formula	symmetry	system	method	remark	result	lab value
Ca2PbO4 (calcium lead oxide)	Pbam, No. 55	-	HSE06@PBE	-	calculated bandgap energy 2.6 eV	optical gap = 2.94 eV (from a Tauc plot, at an unstated temperature, by diffuse reflectance, on a powder)
Sr2Bi intermetallic	I4/mmm, No. 139	(100) surface plane, 10.1 Å film	PBEsol	-	surface energy σ 0.5 J/m2	-
ThTe2I2	C2/m	sheet, 3 layers	r2SCAN+D3(BJ)	-	calculated E_g^dir 1.281 eV	-
Ga2Al3As5 (gallium aluminum arsenide)	P1, No. 1	-	PBEsol	-	calculated widest gap in the density of states around E_F 0.952 eV; calculated HOMO-LUMO gap 0.952 eV	-
SnGe2SeTe2	P3m1, No. 156	(11-20) surface plane, 8.3 Å film	LDA	-	surface energy σ 0.4 J/m2	-
half-Heusler ZnNiSb	-	Au_Ni, 1 in 8	PBE	doubtful: it includes the strain energy of another functional's geometry	substitution energy 0.5 eV	-
ScTaO4	I-4m2	(100) surface, 5.9 Å film	LDA	doubtful: it includes the strain energy of another functional's geometry	surface energy σ 1.2 J/m2	-
BiSb3Te6	Cm, No. 8	ultrathin sheet, 2 layers	r2SCAN+D4	-	ionisation energy 4.8 eV	-